Q: What does r2SCAN give for Ga2P2Sr (P63/mmc)?
A: The elastic constant C13 is 32.12 GPa, the elastic constant C33 is 136.3 GPa, the elastic constant C44 is 50.54 GPa, the Poisson's ratio (Hill average) is 0.202, the longitudinal speed of sound in a polycrystal is 5.605 km/s and the transverse speed of sound in a polycrystal is 3.425 km/s.

Task: estimate the HISS result for Au4Ba2GaIn2Zn (C222).
Answer: volume 25 Å³/atom

Q: What does r2SCAN+rVV10 give for FRuSe (P3m1)?
A: The density of states within about 0.2 eV of the Fermi level is 0.517 states/eV per atom, the mean Fermi velocity is 2.374 10⁵ m/s, the spin polarisation near the Fermi level is -99.95 % and the largest spin moment on one atom is 0.928 μB.

Q: What does PBEsol give for CdMg2N2 (I4/mmm)?
A: The volume is 13 Å³/atom.

Q: What does rSCAN give for magnesium boron nitride (Mg3BN3) (P4/mmm) (under uniaxial strain of +2.4% in the [110] direction)?
A: The energy relative to the unstrained cell is 2.478 meV/atom and the uniaxial stress, positive in tension is 3.166 GPa.

In the lab, K2Te (Fm-3m) shows a volume of 45.15 Å³/atom (diffraction).
Task: estimate the HSE06 result for potassium telluride (K2Te) (Fm-3m).
Answer: volume 46 Å³/atom

Task: estimate the PET-MAD-S 1.6 (machine-learned potential) result for AgCu2I4 (P-42m) (remark: without LO-TO splitting).
Answer: highest zone-center phonon 160 cm-1

Task: estimate the r2SCAN result for PdRb2Se2 (Immm) (keeping the Cs2PdSe2 lattice).
Answer: static dielectric constant 11

Q: What does LDA give for Ag3Cu2 (Immm)?
A: The density of states within about 0.2 eV of the Fermi level is 0.250 states/eV per atom.

Task: estimate the GFN1-xTB (tight binding) result for B5P4Sb (Imm2).
Answer: lowest optical phonon at the zone centre (negative if imaginary) 120.2 cm⁻¹

Q: What does PBEsol give for K4H2ClBr (P2/m)?
A: The volume is 28 Å³/atom.

Task: estimate the PBEsol+DMFT result for P2Ru2Y (I4/mmm).
Answer: largest lasting moment of a d shell in the paramagnet 0.000 μB, largest instantaneous moment of a d shell 1.441 μB and mass enhancement of the quasiparticles 1.071

Q: What does r2SCAN+D3(BJ) give for ClHSZr (R3m) (under uniaxial strain of -1.2% in the [1-100] direction)?
A: The lattice constant a is 3.468 Å, the lattice constant c is 19.20 Å, the density is 3.948 g/cm³, the mean distance to the nearest neighbour is 2.293 Å, the shortest distance from Cl to its first shell of neighbours is 2.615 Å and the longest distance from Cl to its first shell of neighbours is 2.696 Å.

Task: estimate the r2SCAN result for MgTaNi2 (P4/mmm) (on the lattice of MgTaRh2).
Answer: mean distance to the nearest neighbour 2.652 Å and mean distance from the Ni site to its 14 nearest neighbours 2.916 Å

Task: estimate the RPA@r2SCAN result for CNNbTi (R3m).
Answer: formation energy -1.1 eV/atom

Q: What does SCAN+rVV10 give for Pb3S2Se (I4/mmm) (at 2 GPa)?
A: The calculated band gap is 0.4 eV.